compound  space group  case  method  result  measured
Zn2SbI  #187  -  PBEsol  density ρ 6.453 g/cc; mean distance to the closest neighbouring atom 2.824 Å; a-axis lattice constant 4.057 Å; c-axis length 6.850 Å; mean Sb-site bond distance (CN = 6) 2.737 Å  -
Ga3NAs2  #44  -  PBEsol  density ρ 5.666 g/cc; mean distance to the closest neighbouring atom 2.130 Å; a-axis lattice constant 3.725 Å; unit-cell parameter b 11.25 Å; c-axis length 5.216 Å; mean N-site bond distance (CN = 4) 2.032 Å  -
tin tetrabromide  #215  -  r2SCAN+D3(BJ)  density ρ 3.995 g/cc; mean distance to the closest neighbouring atom 2.456 Å; a-axis lattice constant 5.669 Å; average distance from the Br site to the atoms in its nearest-neighbour shell 2.456 Å  SnBr4 (P21/c): density 3.7 g/cm³ (298 K)
HfGeTe4  Cmc21  -  r2SCAN  density ρ 6.791 g/cc; mean distance to the closest neighbouring atom 2.736 Å; a-axis lattice constant 4.013 Å; unit-cell parameter b 16.73 Å; c-axis length 11.09 Å; mean Hf-site bond distance (CN = 8) 2.967 Å  density 7.35 g/cm³ (orthorhombic, 113 K, X-ray density), a = 3.979, b = 15.953, c = 10.973 Å (290 K, diffraction, on the paper's own axes)
LiPt7  #225  ε_[110] = +0.8%, uniaxial  r2SCAN  density ρ 19.16 g/cc; mean distance to the closest neighbouring atom 2.754 Å; d_min(Li–first shell) 2.754 Å; distance from lithium to the furthest atom in its first coordination sphere 2.780 Å; strain averaged over the two transverse directions -0.269 %  -
vacancy-ordered double perovskite rubidium hexabromostannate  #225  -2.25% equibiaxial strain in (001)  r2SCAN  density ρ 4.205 g/cc; mean distance to the closest neighbouring atom 2.861 Å; d_min(Rb–first shell) 3.718 Å; distance from rubidium to the furthest atom in its first coordination sphere 3.803 Å; lattice strain perpendicular to the (001) planes 2.261 %  -
AgSrAsS3  #9  -  PBE  density ρ 4.091 g/cc; mean distance to the closest neighbouring atom 2.443 Å; a-axis lattice constant 6.818 Å; unit-cell parameter b 12.46 Å; c-axis length 7.547 Å; angle β between the conventional lattice vectors a and c 111.9 deg  -
K6ZnS4  #186  -  r2SCAN  density ρ 2.243 g/cc; mean distance to the closest neighbouring atom 2.819 Å; a-axis lattice constant 9.792 Å; c-axis length 7.634 Å; average distance from the K site to the atoms in its nearest-neighbour shell 3.546 Å  a = 9.779, c = 7.623 Å (powder X-ray diffraction)
CdZnS2  #156  -  PBEsol  density ρ 4.580 g/cc; mean distance to the closest neighbouring atom 2.373 Å; a-axis lattice constant 3.937 Å; c-axis length 6.532 Å; shortest Cd nearest-neighbor distance 2.485 Å  -
willemite-II silicon nitride  -  -  PBEsol  density ρ 3.435 g/cc; mean distance to the closest neighbouring atom 1.752 Å; a-axis lattice constant 6.474 Å; shortest Si nearest-neighbor distance 1.752 Å  Si3N4 (hexagonal): density 3.2 g/cm³ (293 K)
Li18Ga5Si3  P3m1  -  PBE  density ρ 2.219 g/cc; mean distance to the closest neighbouring atom 2.580 Å; a-axis lattice constant 4.455 Å; c-axis length 24.28 Å; average distance from the Ga site to the atoms in its nearest-neighbour shell 2.874 Å  -
GaSb3STe2Se3  #8  -  PBE+D3(BJ)  density ρ 5.850 g/cc; mean distance to the closest neighbouring atom 2.623 Å; a-axis lattice constant 14.53 Å; unit-cell parameter b 3.909 Å; c-axis length 9.732 Å; angle β between the conventional lattice vectors a and c 99.86 deg  -
RuNb2N3  #164  -  r2SCAN  density ρ 8.790 g/cc; mean distance to the closest neighbouring atom 2.168 Å; a-axis lattice constant 3.190 Å; c-axis length 7.049 Å; mean Ru-site bond distance (CN = 6) 2.141 Å  -
LiAgCu  #74  -  PBE  density ρ 5.953 g/cc; mean distance to the closest neighbouring atom 2.674 Å; a-axis lattice constant 4.930 Å; c-axis length 7.277 Å; mean Ag-site bond distance (CN = 12) 2.831 Å  -
LuCdSn  F-43m  -  PBEsol  density ρ 8.764 g/cc; mean distance to the closest neighbouring atom 2.924 Å; a-axis lattice constant 6.752 Å; mean Cd-site bond distance (CN = 8) 2.924 Å  -
pyrite-type platinum diantimonide  -  -  PBEsol  density ρ 10.80 g/cc; mean distance to the closest neighbouring atom 2.677 Å; a-axis lattice constant 6.461 Å; mean Sb-site bond distance (CN = 4) 2.711 Å  density 10.97 g/cm³ (geversite, X-ray density), a = 6.43 Å (cubic)